{"compound": "Al4 Co2 Pt1", "space_group": "P4/mmm, no. 123", "method": "DFT-PBE", "ρ_calc [g/cm^3]": 7.04, "ΔE vs. competing phases [meV/atom]": 79, "cohesion energy [eV atom⁻¹]": 4.82, "electronic density of states at the Fermi level N(E_F) [per eV per atom]": 0.51}
{"compound": "Cu2 S4 Sn1 Tl2", "space_group": "C222, no. 21", "method": "HSEsol", "volume [A^3/atom]": 22, "experiment": "Cu2 S4 Sn1 Tl2 (Ibam): volume = 22.58 Å³/atom (175 K, diffraction)"}
{"compound": "Co1 O6 Ru1 Sr2", "space_group": "C2/m, no. 12", "method": "r²SCAN+U", "ρ_calc [g/cm^3]": 5.98, "ΔE vs. competing phases [meV/atom]": -4}
{"compound": "Hg2 O3 Te1", "space_group": "Pma2, no. 28", "method": "DFT-HSE06", "calculated E_gap [eV]": 3.0}
{"compound": "Ba1 Pt1 Ra2 Te2", "space_group": "P-3m1, no. 164", "method": "DFT-r2SCAN", "calculated E_gap [eV]": 1.7}
{"compound": "Cl6 Cs2 Rb1 Sc1", "space_group": "P21/c, no. 14", "method": "r²SCAN+rVV10", "calculated E_gap [eV]": 4.6}
{"compound": "Fe1 O1 S1 Sr1", "space_group": "I212121, no. 24", "method": "DFT-r2SCAN", "maximum on-site magnetic moment [μ_B]": 3.11, "saturation magnetization [T]": 0.00, "ferromagnetic stabilization energy relative to the lowest competing magnetic order [meV per magnetic atom]": -97.8}
{"compound": "Ca1 Te4 Y2", "space_group": "R-3m, no. 166", "method": "DFT-HSE06", "calculated smallest direct gap [eV]": 2.47}
{"compound": "tetragonal Heusler Rh2FeSn", "method": "DFT-r2SCAN", "magnetic moment [μ_B/atom]": 1.0, "experiment": "saturation moment per atom = 0.925 μB (tetragonally distorted Heusler, 4.2 K)"}
{"compound": "VTc3O8Cl4", "space_group": "Pm", "method": "r²SCAN+rVV10", "volume [A^3/atom]": 20}
{"compound": "LiNO2", "space_group": "Imm2", "method": "DFT-HSE06", "calculated E_gap [eV]": 4.2}
{"compound": "antiperovskite MgCo3C", "space_group": "Pm-3m, no. 221", "method": "DFT-r2SCAN", "maximum on-site magnetic moment [μ_B]": 1.23, "saturation magnetization [T]": 0.00, "absolute value of the spin polarization at E_F [%]": 0.0, "ferromagnetic stabilization energy relative to the lowest competing magnetic order [meV per magnetic atom]": -52}
{"compound": "Cs2 O2 Rh1", "space_group": "Immm, no. 71", "method": "DFT-r2SCAN", "remark": "the magnetic order is undecided", "magnetic moment [μ_B/atom]": 0.2}
{"compound": "Cr1 F4 Li1", "space_group": "I41md, no. 109", "method": "r²SCAN+U", "volume [A^3/atom]": 10}
{"compound": "Be2 Co1 Mn1 O4", "space_group": "I-4, no. 82", "method": "DFT-r2SCAN", "magnetic moment [μ_B/atom]": 0.2}
{"compound": "Ba1 Mn1 Sn1", "space_group": "P4/nmm, no. 129", "method": "r²SCAN+rVV10", "heat of formation [eV atom⁻¹]": -0.5}
{"compound": "ordered K0.5Li0.5Sn", "space_group": "C2/c, no. 15", "system": "ISPIN = 1", "method": "DFT-r2SCAN", "volume [A^3/atom]": 34}
{"compound": "Cr1 H2 O2", "space_group": "C2/m, no. 12", "method": "DFT-HSE06", "calculated E_gap [eV]": 3.2}
{"compound": "Be1 O6 P2", "space_group": "P6222, no. 180", "method": "DFT-r2SCAN", "r2SCAN electronic dielectric constant": 1.65}
{"compound": "Ca3 Eu1 H2 N2", "space_group": "C2/m, no. 12", "method": "r²SCAN+U", "total-energy difference between valence configurations (trivalent minus divalent) [eV per ion]": 0.51, "relative volume decrease for the 2+ → 3+ valence transition [%]": 4.4}
{"compound": "Au2 Mg1 O4", "space_group": "P-42c, no. 112", "method": "DFT-r2SCAN", "volume [A^3/atom]": 14}
{"compound": "Ge2 Li5 Zn2", "space_group": "P-3m1, no. 164", "system": "ISPIN = 1", "method": "DFT-r2SCAN", "shear modulus [GPa]": 44, "Young modulus [GPa]": 102}
{"compound": "Os3 Si4 Sn3", "space_group": "Im-3m, no. 229", "method": "DFT-PBE", "magnetic moment [μ_B/atom]": 0.0}
{"compound": "2H-TaTe2", "method": "r²SCAN+rVV10", "volume [A^3/atom]": 28, "experiment": "TaTe2 (C2/m): volume = 26.32 Å³/atom (diffraction)"}
{"compound": "H3 O3 Tm1", "space_group": "Cc, no. 9", "method": "optB86b-vdW", "volume [A^3/atom]": 9}
{"compound": "Ba2 O1 S3 Sn1", "space_group": "Ama2, no. 40", "method": "r²SCAN+rVV10", "heat of formation [eV atom⁻¹]": -1.8}
{"compound": "Ca2 I6 Pb1", "space_group": "P-3m1, no. 164", "method": "r²SCAN+rVV10", "heat of formation [eV atom⁻¹]": -1.5}
{"compound": "Ca1 Rb1 Sb1", "space_group": "P-6m2, no. 187", "method": "r²SCAN+rVV10", "heat of formation [eV atom⁻¹]": -0.7}
{"compound": "Ir1 Lu1 Sc1 Zn1", "space_group": "P4/nmm, no. 129", "method": "DFT-r2SCAN", "K_0 [GPa]": 121}
{"compound": "B1 C3 Li1", "space_group": "Fmmm, no. 69", "method": "DFT-r2SCAN", "heat of formation [eV atom⁻¹]": -0.2}
{"compound": "Cu1 Pd2 Sn1", "space_group": "I4/mmm, no. 139", "method": "DFT-r2SCAN", "calculated E_gap [eV]": 0.0}
{"compound": "Ba2MgBi6", "space_group": "Fm-3m", "method": "r²SCAN+rVV10", "K_0 [GPa]": 40}